First-principles data

At the PET-MAD-S 1.6 (machine-learned potential) level, Mo3IrCuAl3 (P3m1) (remark: without LO-TO splitting) shows a highest zone-center phonon of 366 cm⁻¹.

According to Tersoff (force field), SiGe (P-6m2) (remark: without LO-TO splitting) has a highest zone-center phonon of 502 cm⁻¹. As measured, Si0.5Ge0.5 (diamond-type random alloy, Fd-3m) has a highest zone-centre phonon of 490 cm⁻¹ (film, 300 K, Raman scattering).

According to PBEsol, cubic perovskite potassium cadmium fluoride (remark: without LO-TO splitting) has a highest zone-center phonon of 438 cm⁻¹.

According to PBE, HfMoN2 (P-6m2) (remark: without LO-TO splitting) has a highest zone-center phonon of 587 cm⁻¹.

According to PBE, Ge3C (Cm) (remark: without LO-TO splitting) has a highest zone-center phonon of 841 cm⁻¹.

At the PBEsol level, C (Fd-3m) (remark: without LO-TO splitting) shows a highest zone-center phonon of 1306 cm⁻¹. Experimentally, C (Fd-3m) has a highest zone-centre phonon of 1332 cm⁻¹ (diamond, single crystal, T2g, Raman).

According to MACE-MPA-0 (machine-learned potential), trigonal BP₂Sc (P3m1) (remark: doubtful: it relaxed to a cell whose proportions differ from the given one's by over 8%; without LO-TO splitting) has a highest zone-center phonon of 551 cm⁻¹.

According to r2SCAN, a sheet of GeTe (remark: without LO-TO splitting) has a highest zone-center phonon of 194 cm⁻¹.